* PtZn2In (space group I-4m2): SevenNet-0 (machine-learned potential) enthalpy of formation -0.26 eV/atom
* A15 V3Ga, +1.8% shear strain between [110] and [001]: HSE06 calculated electronic band gap 0.00 eV; vs lab value: unstrained V3Ga (Pm-3n): band gap = 0 eV (a metal, no gap)